First-principles data

Fe$_{2}$Sn in P$\bar{3}$m1 was studied in PET-OMat-S (machine-learned potential) (remark: without LO-TO splitting), where its top optical phonon equals 223 cm⁻¹.
Hf$_{3}$Te$_{2}$Se in R32 was studied in LDA (remark: without LO-TO splitting), where its top optical phonon equals 210 cm⁻¹.
Eu$_{4}$GeSTe$_{4}$ in I4mm was studied in SevenNet-0 (machine-learned potential) (remark: without LO-TO splitting), where its top optical phonon equals 148 cm⁻¹.
Within SG4, perovskite MgGeO3 in Pnma (remark: without LO-TO splitting) is found to have a top optical phonon of 739 cm⁻¹. In the lab, MgGeO3 (R-3) shows a highest zone-centre phonon of 719 cm⁻¹ (powder, 293 K, Raman spectroscopy).
BaFe2Si in P63/mmc was studied in r2SCAN (remark: doubtful; without LO-TO splitting), where its top optical phonon equals 378 cm⁻¹.
V$_{2}$Mn$_{3}$CoPb$_{2}$ in R3m was studied in MACE-MPA-0 (machine-learned potential) (remark: without LO-TO splitting), where its top optical phonon equals 219 cm⁻¹.
B2 RuGa in Pm-3m (-1.5% biaxial strain in the (001) plane) was studied in r2SCAN (remark: doubtful: the result may have an error that comes from the set-up or the analysis; without LO-TO splitting), where its top optical phonon equals 231 cm⁻¹.
Within rVV10, C$_{6}$H$_{22}$Br$_{4}$N$_{2}$Sn in P$\bar{1}$ (at a pressure of 1 GPa) (remark: without LO-TO splitting) is found to have a top optical phonon of 3105 cm⁻¹.